According to BEEF-vdW, NaCuO2 (sodium cuprate(III)) (Cmcm, orthorhombic) has a ΔEf of -1.01 eV per atom. At the DFT-r2SCAN level, CSn2Zr2 (P6_3/mmc, hexagonal) shows a ΔEf of -0.65 eV per atom. At the DFT-r2SCAN level, LaNiGa3 (I4mm) shows a ΔEf of -0.67 eV per atom. According to r2SCAN+rVV10, demicheleite-(Br) (bismuth thiobromide) has a ΔEf of -0.66 eV per atom. In experiments on BiSBr (Pnma), the formation enthalpy is -168 kJ/mol (give or take 0.02, at 298 K, from decomposition pressures).